Calculated properties

Crystal & Symmetry & System & Theory & Remark & Result & observed \\
\hline
Al4PAs3 & R3m & - & PET-OMAD-S (machine-learned potential) & - & formation energy per atom -0.5 eV/atom & - \\
LiSnBr3 & P21/m & +2.25% shear strain between [100] and [010] & r2SCAN & - & mean nearest-neighbour (NN) spacing 2.670 Å; minimum first-shell coordination distance d$_{min}$ of Br 2.531 Å; first-shell Br bond distance (max.) 3.118 Å & - \\
GeSiO$_{4}$ & Cmmm & at 3 GPa & rigid-ion Morse (force field) & - & atomic volume 9 Å3/atom & - \\
Sr$_{2}$Sc$_{2}$O$_{5}$ & C2/m & at 2.5 GPa & LDA & - & calculated band gap 3.2 eV & - \\
HgSiF$_{6}$ & R$\bar{3}$ & - & r2SCAN+rVV10 & - & calculated band gap 3.7 eV & - \\
K$_{3}$BiTe$_{4}$ & I$\bar{4}$3m & on the lattice of K3SbTe4 & r2SCAN0 & - & calculated band gap 1.0 eV & - \\
chalcopyrite MgGeP$_{2}$ & - & +1% biaxial strain in the (100) plane & HSE06 & - & lowest optical-branch frequency at the BZ center (negative for an imaginary mode) 115.4 cm-1 & - \\
Hf2GaC & P63/mmc & - & PET-OMAD-S (machine-learned potential) & without LO-TO splitting & top zone-centre optical mode 598 cm-1 & - \\
CaCdOSe & P6$_{3}$mc & - & MACE-MPA-0 (machine-learned potential) & - & C44 27.63 GPa; VRH Poisson's ratio 0.300; polycrystalline longitudinal sound velocity 4.471 km s⁻¹; transverse acoustic velocity v$_{T}$ in polycrystalline form 2.391 km s⁻¹; Debye temperature from elastic wave velocities 286.3 K & - \\
HfS$_{3}$ & P2$_{1}$/m & +1.8% shear strain between [100] and [010] & r2SCAN+D3(BJ) & - & lowest optical-branch frequency at the BZ center (negative for an imaginary mode) 73.00 cm-1 & - \\
Ba4LaNd3N4 & I4mm & - & MACE-MPA-0 (machine-learned potential) & - & atomic volume 34 Å3/atom & - \\
NaVOBr$_{3}$Cl & P1 & - & rVV10 & - & Debye temperature from elastic wave velocities 200.5 K & - \\
ScLaPt2Al2 & P-3m1 & at 12 GPa & MACE-MPA-0 (machine-learned potential) & - & atomic volume 18 Å3/atom & - \\
RhCuAl3 & I4mm & - & mBEEF & - & formation energy per atom -0.6 eV/atom & - \\
Ba$_{3}$Sr$_{3}$As$_{2}$PBr$_{3}$ & Cm & +3.6% biaxial strain in the (010) plane & PBEsol & - & atomic volume 36 Å3/atom & - \\
CaSi$_{2}$O$_{5}$ & C2/c & on the lattice of CaGe2O5 & HSE06 & - & calculated band gap 5.5 eV & - \\
In$_{5}$NP$_{4}$ & R3m & +3% uniaxial strain along [0001], other dimensions held & r2SCAN & - & strain energy 9.257 meV atom⁻¹; σ$_{uniaxial}$ (tensile > 0) 4.101 GPa & - \\
Sn$_{2}$Ge$_{3}$S$_{2}$Se$_{3}$ & R3m & - & r2SCAN+rVV10 & - & calculated direct band gap 0.340 eV & - \\
RbCdClBr$_{2}$ & P2$_{1}$/m & - & HISS & - & calculated direct band gap 4.891 eV & - \\
In$_{2}$MnZnF$_{6}$ & Fm$\bar{3}$m & - & r2SCAN & - & formation energy per atom -2.3 eV/atom & - \\
CdHg$_{2}$Zn$_{2}$S$_{5}$ & Imm2 & - & PBEsol & - & average electron effective mass 0.07 m_e & - \\
Y$_{2}$OS$_{2}$ & Cmc2$_{1}$ & - & rVV10 & - & formation energy per atom -2.8 eV/atom & - \\
NiB & I4$_{1}$/amd & - & r2SCAN & - & phonon-limited in-plane resistivity ρ$_{ab}$ at room temperature 28.68 μΩ·cm; phonon-limited resistivity along the c axis at room temperature 44.09 μΩ·cm; electron-phonon coupling strength λ 0.649; electron mean free path λ (300 K) 3.672 nm & NiB (Cmcm): resistivity = 50 μΩ cm (295 K) \\
NaInS$_{2}$ & P3m1 & - & PBEsol & - & static ε$_{r}$ 12 & - \\